First-principles data

| compound | space group | case | functional | remark | result | experiment |
|---|---|---|---|---|---|---|
| A15 Nb3Si | - | - | DFT-PBEsol | - | average DOS within approximately ±0.2 eV of the Fermi level 1.252 states/eV per atom; G_Hill 91.15 GPa; E_VRH 236.7 GPa; c11 350.1 GPa; c12 118.6 GPa; c44 77.63 GPa | - |
| Al2Si | P-3m1 | - | DFT-PBEsol | - | average DOS within approximately ±0.2 eV of the Fermi level 0.396 states/eV per atom; mean Fermi speed 13.27 10⁵ m/s | - |
| CuNi | Pm-3m | - | vdW-DF-C09 | doubtful | average DOS within approximately ±0.2 eV of the Fermi level 1.233 states/eV per atom; spin polarisation near the Fermi level -44.28 % | - |
| Nb2Se6Ta | C2/m | (001) in-plane biaxial strain of -3% | DFT-PBEsol | - | average DOS within approximately ±0.2 eV of the Fermi level 0.402 states/eV per atom | - |
| Li3Cd | Fm-3m | on the lattice of Li3Pt | LDA (VWN) | - | average DOS within approximately ±0.2 eV of the Fermi level 0.385 states/eV per atom; mean Fermi speed 8.379 10⁵ m/s | - |
| Lu2Sc2Sn3 | P-6m2 | under 6 GPa | DFT-PBE | doubtful | average DOS within approximately ±0.2 eV of the Fermi level 0.567 states/eV per atom | - |
| Hf2Ni2Sn | P4/mbm | uniaxial ε_[100] = +2.25%, ε_⊥ = 0 | DFT-PBE | - | average DOS within approximately ±0.2 eV of the Fermi level 0.439 states/eV per atom; strain energy E_s 5.402 meV/atom; uniaxial stress (+ tensile, − compressive) 4.483 GPa | - |
| InNiO3 | P63/mmc | - | DFT-PBE | doubtful | average DOS within approximately ±0.2 eV of the Fermi level 0.439 states/eV per atom | - |
| KNi2PBr | I4mm | at 2 GPa | DFT-PBE | - | average DOS within approximately ±0.2 eV of the Fermi level 0.692 states/eV per atom | - |
| Br2SeSi | C2/m | constrained to the SiTeBr2 lattice | DFT-r2SCAN | - | average DOS within approximately ±0.2 eV of the Fermi level 0.291 states/eV per atom | - |
| B6La | Pm-3m | constrained to the GdB6 lattice | TPSS | - | average DOS within approximately ±0.2 eV of the Fermi level 0.120 states/eV per atom | - |
| NbW5 | Cmmm | at 12 GPa | DFT-PBE | - | average DOS within approximately ±0.2 eV of the Fermi level 0.407 states/eV per atom | - |
| C4HfTa3 | Pm-3m | - | DFT-r2SCAN | - | average DOS within approximately ±0.2 eV of the Fermi level 0.272 states/eV per atom | - |
| N3Sc2Y | I4/mmm | (001) in-plane biaxial strain of +1.6% | DFT-PBEsol | - | average DOS within approximately ±0.2 eV of the Fermi level 0.023 states/eV per atom; strain energy E_s 7.786 meV/atom; mean in-plane stress σ_∥ (positive = tensile) 6.233 GPa | - |
| TeZn | P63/mmc | - | DFT-PBEsol | - | average DOS within approximately ±0.2 eV of the Fermi level 0.292 states/eV per atom; mean Fermi speed 5.077 10⁵ m/s | - |
| CNNb2 | P4/mmm | [110]–[001] shear strain: +2.25% | DFT-PBEsol | doubtful: the differences between the cells may be largely numerical noise or rounding | average DOS within approximately ±0.2 eV of the Fermi level 0.432 states/eV per atom | - |
| Se4TaW | - | two-dimensional (2D) nanosheet, constrained to the TaWS4 lattice | DFT-PBEsol | - | average DOS within approximately ±0.2 eV of the Fermi level 0.663 states/eV per atom | - |
| CaCuSnO4 | I4mm | - | DFT-PBEsol | - | average DOS within approximately ±0.2 eV of the Fermi level 0.106 states/eV per atom | - |
| antiperovskite InLu3N | Pm-3m | - | RPBE | - | average DOS within approximately ±0.2 eV of the Fermi level 0.352 states/eV per atom | - |
| TiCuAl4 | Amm2 | +1% biaxial strain in the (001) plane, other dimensions held | DFT-PBE | - | average DOS within approximately ±0.2 eV of the Fermi level 0.338 states/eV per atom; strain energy E_s 2.021 meV/atom; mean in-plane stress σ_∥ (positive = tensile) 2.370 GPa | - |
| L12 Fe3Pt | Pm-3m | - | DFT-PBE | - | average DOS within approximately ±0.2 eV of the Fermi level 1.074 states/eV per atom; spin polarisation near the Fermi level -62.77 %; max. atomic spin moment m_s 2.731 Bohr magnetons | ordered moment 2.7 μB (for Fe) |
| Ag3Bi | Pm-3m | - | WC | - | average DOS within approximately ±0.2 eV of the Fermi level 0.294 states/eV per atom; mean Fermi speed 11.00 10⁵ m/s | - |
| AuCdDy6 | Pm-3 | under 6 GPa | DFT-PBE | - | average DOS within approximately ±0.2 eV of the Fermi level 3.592 states/eV per atom; spin polarisation near the Fermi level -65.65 %; max. atomic spin moment m_s 4.625 Bohr magnetons | - |
| MoS2Se2V | P-6m2 | (0001) in-plane biaxial strain of +0.75% | PBE+D3(BJ) | - | average DOS within approximately ±0.2 eV of the Fermi level 0.412 states/eV per atom; spin polarisation near the Fermi level -49.84 %; max. atomic spin moment m_s 0.647 Bohr magnetons; strain energy E_s 1.254 meV/atom; mean in-plane stress σ_∥ (positive = tensile) 1.656 GPa | - |